Computed values

Compound; Space group; System; Method; Remark; Result; experiment
YScCTe; P63mc; at the lattice parameters of YScCSe; r2SCAN; -; bulk elastic modulus 147 GPa; -
Fe3Pt2Ni; C2/m; pressure: 3 GPa; r2SCAN; -; calculated bandgap 0.0 eV; -
EuS2; P21/c; -; PBEsol; -; "mass density 5.861 g/cm^3; mean nearest-neighbour distance 2.559 angstrom; cell parameter a 8.085 angstrom; b 3.921 angstrom; lattice constant c 7.725 angstrom; β (conventional cell) 90.20 degrees"; a = 7.944 Å (single crystal, 293 K, single-crystal X-ray diffraction, on the paper's own axes)
TaW3S7Te; P3m1; ε_[11-20] = +1.5%, uniaxial; rev-vdW-DF2; -; average volume per atom 19 Å³/atom; -
Cr2FeGaN; P4/mmm; -; PBEsol; doubtful; magnetocrystalline anisotropy energy per unit volume (positive values favor an easy axis) 0.136 MJ/m³; -
La4Ir3Si; Pmm2; pressure: 3 GPa; vdW-DF-cx; -; average DOS within approximately ±0.2 eV of the Fermi level 0.608 states/eV per atom; -
IrIn2; Fddd; -3% (001) biaxial strain; r2SCAN; -; average volume per atom 19 Å³/atom; -
Mn3SeO8; P2; -; HSE06; not the ground state; net spin moment 0.8 μB per atom; -
Y3Fe2B2N3; I4/mmm; spin polarisation off; r2SCAN; -; average volume per atom 12 Å³/atom; -
B2 MnPd; Pm-3m; -1% (111) biaxial strain; PBEsol; not the ground state; "average DOS within approximately ±0.2 eV of the Fermi level 0.592 states/eV per atom; DOS spin polarization near EF -55.95 %; largest atomic spin magnetic moment 3.924 Bohr magnetons; E_strained − E_unstrained 2.933 meV atom⁻¹; mean in-plane stress σ∥ (positive = tensile) -3.230 GPa"; unstrained MnPd (CuAuI type, P4/mmm): ordered moment 4.4 μB (for Mn, 298 K, neutron diffraction)
SrRuFeO6; P-31c; -; mBEEF; -; largest atomic spin magnetic moment 2.444 Bohr magnetons; -
H8Co3P2O12; P21/c; -; CHGNet 0.3.0 (machine-learned potential); -; average volume per atom 9 Å³/atom; -
Ti3Fe4Ga; P4/mmm; -; SCAN; -; "589 nm reflectivity 55.22 %; RI at 589 nm 5.138; extinction coefficient at 589 nm 2.866; RI at 193 nm 1.097; extinction coefficient at 193 nm 2.474"; -
Cs4RbKSb2; P-6m2; -; SCAN0; -; calculated bandgap 1.3 eV; -
Ta7Ge; Pm-3; -; HSE06; -; average volume per atom 18 Å³/atom; -
Fe7Sn7F34; C2/m; -; PBEsol0; not the ground state; calculated bandgap 2.1 eV; -
MoMnTe4; P-3m1; -; HSE06; -; calculated bandgap 0.0 eV; -
CeFe3B2; P6/mmm; -; PBEsol; -; "average DOS within approximately ±0.2 eV of the Fermi level 1.041 states/eV per atom; DOS spin polarization near EF -31.11 %; largest atomic spin magnetic moment 0.228 Bohr magnetons"; -
Ag3In2; P-3m1; -; r2SCAN; without LO-TO splitting; ω_max(Γ) 164 1/cm; -
Mg3ZnAl2P2N8; P1; -; HSE06; doubtful; hole eff. mass (directional harmonic avg.) 1.303 m_e; -
Mo3AlC2; P63/mmc; -; vdW-DF2; -; average DOS within approximately ±0.4 eV of the Fermi level 0.744 states/eV per atom; -
Cs2ThBr6; Fm-3m; -; HLE16; doubtful; calculated bandgap 2.6 eV; -
V2Te9; C2/c; -; rev-vdW-DF2; -; average volume per atom 30 Å³/atom; -
copper silver sulfide (AgCuS); Cmcm; -; BLYP; doubtful: it includes the strain energy of another functional's geometry; E_f -0.1 eV atom⁻¹; -